DFT results

We ran GGA-PBEsol on MoRu (space group Pm3̄m) and found that its D(E) averaged from about 0.2 eV below to about 0.2 eV above EF is 2.016 states/eV per atom, its avg. Fermi velocity vF is 3.261 10⁵ m/s, its near-EF spin polarization is 15.64 % and its highest spin moment of any atom is 0.314 μB.
We ran PBE+D3(BJ) on ordered Cd₀.₃₇₅Zn₀.₆₂₅S (space group Pm) and found that its ΔHf is -0.9 eV/atom.
When a neutral Sb monovacancy (V_Sb) in hexagonal nickel antimonide (supercell size: 48 atoms, chemical potential limit: Sb-rich) is calculated with SevenNet-0 (machine-learned potential), the E_form is 1.6 eV.
When Cs2SnCl6 (space group Fm-3m) is calculated with GGA-PBE, the calculated energy band gap is 2.6 eV. As measured, it has an optical gap of 4.39 eV (powder, UV-vis absorption edge).